First-principles data

Crystal; Symmetry; Case; Functional; Cell volume per atom [Å³ per atom]; experimental value
Al3Ga2PAs4; Imm2; -; N12; 21.8; -
LiBGeO4; I-4; -; PBEsol; 10.0; volume 9.99 Å³/atom (diffraction)
BaSrAg2S2Se; Cm; pressure: 3 GPa; WC; 24.6; -
HfZrWC2; R3m; -; N12; 13.2; -
BaIrSiO6; P312; -; HSE12s; 13.5; -
CdScSbTe; R3m; -; HSE06; 35.6; -
Ti4W; I4/m; -; HSEsol; 16.5; -
Nb2MoCo; P4/mmm; +2.4% uniaxial strain along [001]; r2SCAN; 15.9; -
CuAgB2S2Se2; C2; -; PET-OMat-S (machine-learned potential); 16.8; -
ZrTi2InC; P4/mmm; -; N12; 16.0; -
ZnAl2SeTe3; P1; -0.75% [001] uniaxial strain; PET-MAD-S 1.6+D3(BJ) (machine-learned potential); 28.5; -
BaSrSe2O6; R-3; -; SevenNet-0+D3(BJ) (machine-learned potential); 18.2; -